First-principles data

HSE run on Ni3CoMgO8 (space group No. 166), biaxial ε∥ = +1.5%, (11-20) plane finished: average in-plane stress (σxx + σyy)/2 (tensile > 0) = 2.818 GPa
PET-OMAD-S (machine-learned potential) run on Sn2InZn2 (space group No. 139) (remark: without LO-TO splitting) finished: highest optical phonon frequency at Γ = 169 cm⁻¹
r²SCAN run on VMg2O3 (space group No. 71), [010] axis strained uniaxially by -1% finished: electron effective mass m* = 0.40 m₀
PBEsol+DMFT run on Mn2IrAl2B2 (space group Cmmm), on the lattice of Mn2CoAl2B2 finished: calculated energy gap = 0.00 eV
MS0 run on V3Se2Te4 (space group No. 156), at the lattice parameters of Mo3Se2Te4 finished: D(E) averaged from about 0.2 eV below to about 0.2 eV above EF = 0.332 states/eV per atom, spin polarisation in the vicinity of the Fermi level = -3.80 %, maximum site-projected spin moment = 1.234 μB
r²SCAN run on WIr2Co (space group I4/mmm) finished: cell volume per atom = 13.8 Å^3/atom
GGA-PBEsol run on RuHfTa6 (space group No. 65) finished: D(E) averaged from about 0.4 eV below to about 0.4 eV above EF = 0.996 states/eV per atom, energy relative to the I4/mmm ordering = -18.49 meV atom⁻¹
MACE-MPA-0 (machine-learned potential) run on InCa3NSb2 (space group No. 71) finished: bulk modulus K = 46 GPa
DD-r²SCANH run on AuKC2N2 (space group No. 166) finished: calculated Eg^dir = 6.919 eV
r²SCAN+rVV10 run on CoI3 (space group No. 12), +1.6% uniaxial deformation along [010], cell otherwise fixed (remark: doubtful) finished: electron effective mass m* = 1.22 m₀
TM run on Pb3Ca2O8 (space group No. 12) (remark: doubtful) finished: hole eff. mass (directional harmonic avg.) = 4.021 m₀
GGA-PBEsol run on MoTaN (space group No. 129), at 3 gigapascals finished: cell volume per atom = 12.0 Å^3/atom [measured: MoTaN (P4/nmm) at ambient pressure: volume 12.34 Å³/atom (diffraction)]